[DFT (PBEsol)] Mn2FeZn in F-43m (remark: doubtful): bulk modulus B = 163 GPa
[DFT (r2SCAN)] MnNi3S4 in P-43m: cell length a = 5.107 angstrom, volumetric mass density = 4.479 g/cm^3, mean nearest-neighbor separation = 2.159 angstrom, shortest Mn–neighbor distance in the first coordination shell = 2.141 angstrom, longest Mn–X distance (X = first-shell neighbor) = 2.141 angstrom
[PET-OMat-S (machine-learned potential)] GdPt5Al2 in I4/mmm: isotropic shear modulus μ (Hill approximation) = 66.23 GPa, aggregate Young's modulus Y (VRH) = 175.4 GPa, elastic stiffness coefficient c11 = 236.5 GPa, elastic stiffness coefficient c12 = 126.4 GPa, elastic stiffness coefficient c13 = 136.7 GPa, elastic stiffness coefficient c33 = 227.2 GPa
[DFT (r2SCAN)] Zr2VN3 in Amm2: electrical resistivity at 300 K = 88.2 μΩ-cm
[r²SCAN+D3(BJ)] calcium zirconate (CaZrO3) in R-3c: V/N = 13.0 Å^3/atom [experiment: CaZrO3 (Pm-3m): volume 12.99 Å³/atom (diffraction)]
[r²SCAN+SOC] strontium pyrotantalate (Sr2Ta2O7) in Cmcm: V/N = 14.0 Å^3/atom [experiment: Sr2Ta2O7 (Cmc21): volume 13.84 Å³/atom (diffraction)]
[DFT-LDA] Cu4Si in I4/m, +2.25% uniaxial strain along [001]: V/N = 11.2 Å^3/atom
[SCAN0] magnesium orthogermanate (Mg2GeO4) in Imma, external pressure of 16 GPa: computed VBM–CBM gap = 6.41 eV [experiment: Mg2GeO4 (spinel, Fd-3m): optical gap 5.1 eV (film, spectroscopic ellipsometry)]